Calculated properties

At the PET-MAD-S 1.6 (machine-learned potential) level, As2CuGa3Te2 [P-4m2, No. 115] shows a mean atomic volume of 25.1 Å3/atom.
According to vdW-DF3-opt1, perfluoroethylene (C2F4) [P21/c, No. 14] (at 2 GPa) has a mean atomic volume of 10.7 Å3/atom.
According to PBEsol, CsCaCO3F [P-6m2] has a mean atomic volume of 15.9 Å3/atom. Measurements on CsCaCO3F (P-62m) find a volume of 16.19 Å³/atom (293 K, diffraction).
According to LDA, Pd2ZnZr [I4/mmm, No. 139] has a mean atomic volume of 15.3 Å3/atom.
According to PBEsol, zinc metavanadate (ZnV2O6) [Amm2, No. 38] (at 2 GPa) has a mean atomic volume of 14.4 Å3/atom. In experiments on ZnV2O6 (C2) at ambient pressure, the volume is 11.07 Å³/atom (diffraction).
According to PET-OMAD-S (machine-learned potential), AgP2Se2Tl3 [P-4m2, No. 115] has a mean atomic volume of 27.8 Å3/atom.
At the PET-OMat-S (machine-learned potential) level, Mg3TaPd4 [P4/mmm] shows a mean atomic volume of 16.2 Å3/atom.
At the r2SCANh level, C4GeSi4Sn [I-4, No. 82] shows a mean atomic volume of 13.0 Å3/atom.
According to HSE06, AgHgMg2Zn2 [C2/m, No. 12] (+2.25% biaxial strain in the (001) plane) has a mean atomic volume of 19.3 Å3/atom.
At the HISS level, ZnSiO3 [P-1] shows a mean atomic volume of 12.5 Å3/atom. In the lab, ZnSiO3 (C2/c) shows a volume of 11.05 Å³/atom (diffraction).
At the r2SCAN level, Ba2NbS2Se2 [I4/mmm, No. 139] shows a mean atomic volume of 27.5 Å3/atom.
At the PBEsol level, α-MgH2 [P42/mnm] (at 4.5 GPa) shows a mean atomic volume of 9.3 Å3/atom. Experimentally, MgH2 (P42/mnm) at ambient pressure has a volume of 10.27 Å³/atom (diffraction).
According to r2SCAN, chalcopyrite magnesium silicon nitride has a mean atomic volume of 10.6 Å3/atom.
According to optB88-vdW, TiW3 [P2/m, No. 10] has a mean atomic volume of 16.0 Å3/atom.
At the HSE06 level, W4Nb3Mo [Cm] (+0.75% biaxial strain in the (001) plane) shows a mean atomic volume of 16.5 Å3/atom.
At the PET-OMAD-S (machine-learned potential) level, Al3As3BiGa [R3m, No. 160] shows a mean atomic volume of 24.9 Å3/atom.
At the HSE06 level, Ba2HfO6Zr [Fm-3m, No. 225] (at 5 GPa) shows a mean atomic volume of 14.2 Å3/atom.
According to r2SCAN, chalcopyrite zinc germanium diarsenide has a mean atomic volume of 22.5 Å3/atom. Measurements on ZnGeAs2 (I-42d) find a volume of 22.40 Å³/atom (diffraction).
At the rev-vdW-DF2 level, WZ indium monoarsenide (+0.8% uniaxial strain along [0001]) shows a mean atomic volume of 29.8 Å3/atom. Experimentally, unstrained InAs (F-43m) has a volume of 27.79 Å³/atom (diffraction).
According to HSE06, FH3Na4 [I4/mmm, No. 139] has a mean atomic volume of 13.4 Å3/atom.
According to PET-OMAD-S (machine-learned potential), C4HfSn2Ti [P3m1, No. 156] has a mean atomic volume of 15.2 Å3/atom.
According to r2SCAN-L, Sc2SiSe [R-3m] has a mean atomic volume of 20.5 Å3/atom.
At the MS-B86bl level, CaO8TeZr2 [Cmmm, No. 65] shows a mean atomic volume of 13.2 Å3/atom.
According to r2SCAN, GeSi3 [Pmma, No. 51] (-1% uniaxial strain along [100]) has a mean atomic volume of 20.6 Å3/atom.